{"formula": "GaAlNAs", "sg": "R3m", "case": "neutral N vacancy, 28-atom cell", "xc": "DFT-PBE", "electronic DOS in a window of about ±0.4 eV centered on the Fermi energy [states/eV per atom]": 0.153}
{"formula": "PdSe2", "sg": "Pa-3", "xc": "r²SCAN+rVV10", "electronic DOS in a window of about ±0.4 eV centered on the Fermi energy [states/eV per atom]": 0.537}
{"formula": "MgTiCo6C2", "sg": "P4/mmm", "xc": "DFT (r2SCAN)", "electronic DOS in a window of about ±0.4 eV centered on the Fermi energy [states/eV per atom]": 0.590}
{"formula": "Ni", "xc": "DFT-PBEsol", "electronic DOS in a window of about ±0.4 eV centered on the Fermi energy [states/eV per atom]": 1.535, "DOS spin polarization near E_F [%]": -64.80, "largest local magnetic moment (spin contribution) [μB]": 0.608, "polarization-averaged intraband plasma energy [eV]": 7.197, "ρ × λ (directional average) [10⁻¹⁶ Ω m²]": 3.910, "experimental value": "ordered moment = 0.6 μB (for Ni, reduced to saturation at 0 K), plasma energy = 4.9 eV; Ni (Fm-3m): product of resistivity and mean free path = 18.3 10⁻¹⁶ Ω m² (film, 295 K, by Fuchs' model, Fuchs-Sondheimer fit of resistivity against thickness)"}
{"formula": "Lu2IrAgBi2", "sg": "R3m", "case": "Zn incorporated on the Ag sublattice, substitution level 1/4", "xc": "DFT-PBEsol", "electronic DOS in a window of about ±0.4 eV centered on the Fermi energy [states/eV per atom]": 0.221}
{"formula": "Cu2ZrPd", "sg": "P4/mmm", "xc": "DFT (r2SCAN)", "electronic DOS in a window of about ±0.4 eV centered on the Fermi energy [states/eV per atom]": 0.743}
{"formula": "Au2Bi", "sg": "Fd-3m", "case": "Cd incorporated on the Au sublattice, doped with 25% cadmium", "xc": "DFT (r2SCAN)", "electronic DOS in a window of about ±0.4 eV centered on the Fermi energy [states/eV per atom]": 0.321}
{"formula": "Rh2CoNiTi2Al2", "sg": "Cmmm", "xc": "DFT-PBE", "electronic DOS in a window of about ±0.4 eV centered on the Fermi energy [states/eV per atom]": 0.756, "DOS spin polarization near E_F [%]": 5.29}
{"formula": "WSiGe", "sg": "Pmmn", "case": "Zr substituting for W (next to 4 Ge and 6 Si), 25% Zr", "xc": "DFT-PBEsol", "electronic DOS in a window of about ±0.4 eV centered on the Fermi energy [states/eV per atom]": 0.254}
{"formula": "Ir2PtNiSi4", "sg": "Pm", "xc": "DFT (LDA)", "electronic DOS in a window of about ±0.4 eV centered on the Fermi energy [states/eV per atom]": 0.254}
{"formula": "Ti3InN4", "sg": "Pm-3m", "case": "neutral Ti-on-In antisite defect, 32-atom host supercell", "xc": "DFT-PBEsol", "electronic DOS in a window of about ±0.4 eV centered on the Fermi energy [states/eV per atom]": 0.389}
{"formula": "Hf6C5", "sg": "C2/m", "xc": "DFT-PBE", "electronic DOS in a window of about ±0.4 eV centered on the Fermi energy [states/eV per atom]": 0.230, "Hill shear modulus [GPa]": 158.4, "VRH-averaged elastic modulus E [GPa]": 377.1, "Poisson's ratio (Hill)": 0.191, "v_L (polycrystal) [km s⁻¹]": 5.769, "polycrystalline shear wave velocity [km s⁻¹]": 3.567}